DFT results

We ran PET-MAD-S 1.6 (machine-learned potential) on a neutral Zr-on-Ta antisite in ZrTaC2 (P4/mmm) (32-atom cell, from the pure elements) and found that its E<sub>f</sub> is -0.9 eV. We ran LDA+U on Mn2V2O7 (C2/m) and found that its largest atomic spin magnetic moment is 4.399 Bohr magnetons. Experimentally, Mn2V2O7 (alpha, triclinic, P-1) has an ordered moment of 5.19 μB (single crystal, for Mn, 4 K, single-crystal neutron diffraction refinement). When a neutral H interstitial in CuH (P63mc) (48-atom cell, Cu-rich) is calculated with DFT-PBEsol, the E<sub>f</sub> is 1.2 eV. We ran DFT-PBEsol on the (11-20) surface of TaWN<sub>2</sub> (P3m1, trigonal) (4.5 Å film) and found that its work function φ is 3.5 eV. We ran PBE+D3(BJ) on VSn3S8 (P-3m1) and found that its calculated band gap is 0.0 eV. When a neutral Ge-on-Si antisite (site 9 of 10) in Ge2Si5 (P1) (28-atom cell) is calculated with DFT-PBEsol, the mean radial displacement of the defect's first coordination shell (positive outward) is 0.039 Å and the displacement d<sub>max</sub> of the most displaced host atom is 0.042 Å. When the Sb<sub>Sn</sub> defect (site 1 of 2) in Sn<sub>2</sub>HfGeN<sub>4</sub> (Cm, monoclinic) (25% Sb) is calculated with DFT-r2SCAN, the calculated maximum bandgap in the neighbourhood of the Fermi energy is 1.262 eV and the calculated gap between the highest occupied and lowest unoccupied levels is 0.000 eV. When the As<sub>Sb</sub> defect in YPtSb (F-43m, cubic) (1 in 8) is calculated with PET-OMat-S+D3(BJ) (machine-learned potential), the energy of substitution is 0.4 eV.